formula; space group; case; theory; result; measured
CdI2-type silicon(IV) sulfide; #164; temperature: 300; r²SCAN+D4; lattice thermal conductivity κL in the c direction at 300 K from the phonon BTE with the r2SCAN functional 2.86 W/m·K; -
CaGeSeO6; P-6c2; temperature: 300; r2SCAN; lattice thermal conductivity κL in the c direction at 300 K from the phonon BTE with the r2SCAN functional 7.51 W/m·K; -
Cs2VSbO6; Pnma; temperature: 300; r2SCAN; lattice thermal conductivity κL in the c direction at 300 K from the phonon BTE with the r2SCAN functional 0.45 W/m·K; -
CaDy2Ta2WN6; #63; temperature: 300; r2SCAN; lattice thermal conductivity κL in the c direction at 300 K from the phonon BTE with the r2SCAN functional 22.67 W/m·K; -
WMoS4; Pmma; temperature: 300; r²SCAN+rVV10; "lattice thermal conductivity κL in the c direction at 300 K from the phonon BTE with the r2SCAN functional 74.56 W/m·K; relative increase in κph at T = 300 K with all elements monoisotopic (r²SCAN including dispersion forces) 12.6 %"; -
platinum disulphide; #227; temperature: 300; r2SCAN; "lattice thermal conductivity κL in the c direction at 300 K from the phonon BTE with the r2SCAN functional 41.52 W/m·K; r2SCAN isotope effect P = (κ_pure − κ_nat)/κ_nat on the lattice thermal conductivity at 300 K 2.0 %"; PtS2 (P-3m1): thermal conductivity 85.6 W/(m K) (film, 4 nm, in the basal plane, 295 K, optothermal Raman)
PbHfGeO5; #2; temperature: 300; r2SCAN; lattice thermal conductivity κL in the c direction at 300 K from the phonon BTE with the r2SCAN functional 2.02 W/m·K; -
VIrGe; #216; temperature: 300; r2SCAN; lattice thermal conductivity κL in the c direction at 300 K from the phonon BTE with the r2SCAN functional 34.20 W/m·K; -
LaNiSbO6; #149; temperature: 300, grain: 20; r2SCAN; lattice thermal conductivity κL in the c direction at 300 K from the phonon BTE with the r2SCAN functional 7.57 W/m·K; -
AlSiCN; #156; temperature: 300; r2SCAN; lattice thermal conductivity κL in the c direction at 300 K from the phonon BTE with the r2SCAN functional 234.46 W/m·K; -
CuZnAuSiTe4; #82; temperature: 300; r²SCAN+rVV10; lattice thermal conductivity κL in the c direction at 300 K from the phonon BTE with the r2SCAN functional 0.80 W/m·K; -
MoP2S2; #156; temperature: 300; r²SCAN+rVV10; lattice thermal conductivity κL in the c direction at 300 K from the phonon BTE with the r2SCAN functional 0.73 W/m·K; -
Zn3BeSe4; R3m; temperature: 300; r2SCAN; "lattice thermal conductivity κL in the c direction at 300 K from the phonon BTE with the r2SCAN functional 14.03 W/m·K; r2SCAN isotope effect P = (κ_pure − κ_nat)/κ_nat on the lattice thermal conductivity at 300 K 5.0 %"; -
AgCuZn2Au2Si2Te8; #3; -; r2SCAN; lattice thermal conductivity κL in the c direction at 300 K from the phonon BTE with the r2SCAN functional 0.37 W/m·K; -
zirconium(IV) silicate; #141; temperature: 300; r2SCAN; "lattice thermal conductivity κL in the c direction at 300 K from the phonon BTE with the r2SCAN functional 23.72 W/m·K; κ_lat/α_linear (r2SCAN, 300 K) 7.39 MW/m"; thermal conductivity 4.05 W/(m K) (zircon, single crystal, along c, 311 K, natural mineral, high vacuum apparatus)
Cs2PbSi; #112; temperature: 300; r2SCAN; lattice thermal conductivity κL in the c direction at 300 K from the phonon BTE with the r2SCAN functional 0.16 W/m·K; -
PbHfSe3; Pnma; temperature: 300; r²SCAN+rVV10; lattice thermal conductivity κL in the c direction at 300 K from the phonon BTE with the r2SCAN functional 0.50 W/m·K; -
Si3Te5S; P21/c; temperature: 300; r2SCAN; lattice thermal conductivity κL in the c direction at 300 K from the phonon BTE with the r2SCAN functional 0.63 W/m·K; -
Zr4O5N2; #42; temperature: 300; r2SCAN; lattice thermal conductivity κL in the c direction at 300 K from the phonon BTE with the r2SCAN functional 4.03 W/m·K; -
tricalcium dinitride; #61; temperature: 300; r2SCAN; lattice thermal conductivity κL in the c direction at 300 K from the phonon BTE with the r2SCAN functional 4.16 W/m·K; -
Se8S; P2/c; temperature: 300; r²SCAN+rVV10; lattice thermal conductivity κL in the c direction at 300 K from the phonon BTE with the r2SCAN functional 0.44 W/m·K; -
K6NaGeVO8; #4; temperature: 300; r2SCAN; lattice thermal conductivity κL in the c direction at 300 K from the phonon BTE with the r2SCAN functional 0.67 W/m·K; -
LiCuAsP3; P-1; temperature: 300; r²SCAN+rVV10; lattice thermal conductivity κL in the c direction at 300 K from the phonon BTE with the r2SCAN functional 6.96 W/m·K; -
Mg3MoN4; #121; temperature: 300; r2SCAN; "lattice thermal conductivity κL in the c direction at 300 K from the phonon BTE with the r2SCAN functional 40.93 W/m·K; r2SCAN isotope effect P = (κ_pure − κ_nat)/κ_nat on the lattice thermal conductivity at 300 K 9.2 %"; -
SrBeSbF; #129; temperature: 300; r2SCAN; lattice thermal conductivity κL in the c direction at 300 K from the phonon BTE with the r2SCAN functional 3.56 W/m·K; -
ThAsH; #187; temperature: 300; r2SCAN; lattice thermal conductivity κL in the c direction at 300 K from the phonon BTE with the r2SCAN functional 21.69 W/m·K; -
BaCdGaF7; #15; temperature: 300; r2SCAN; lattice thermal conductivity κL in the c direction at 300 K from the phonon BTE with the r2SCAN functional 0.89 W/m·K; -
GeSiO4; Cmmm; temperature: 300; r2SCAN; "lattice thermal conductivity κL in the c direction at 300 K from the phonon BTE with the r2SCAN functional 67.59 W/m·K; r2SCAN isotope effect P = (κ_pure − κ_nat)/κ_nat on the lattice thermal conductivity at 300 K 4.7 %"; -
ZnBeO2; #122; temperature: 300; r2SCAN; lattice thermal conductivity κL in the c direction at 300 K from the phonon BTE with the r2SCAN functional 23.49 W/m·K; -
MgZnO2; #26; temperature: 300; r2SCAN; lattice thermal conductivity κL in the c direction at 300 K from the phonon BTE with the r2SCAN functional 32.62 W/m·K; -
h-MgO; P63/mmc; temperature: 300; r2SCAN; "lattice thermal conductivity κL in the c direction at 300 K from the phonon BTE with the r2SCAN functional 128.95 W/m·K; r2SCAN isotope effect P = (κ_pure − κ_nat)/κ_nat on the lattice thermal conductivity at 300 K 8.2 %"; MgO (Fm-3m): thermal conductivity 37.7 W/(m K) (298 K)
WB6O12; R-3; temperature: 300; r2SCAN; lattice thermal conductivity κL in the c direction at 300 K from the phonon BTE with the r2SCAN functional 3.52 W/m·K; -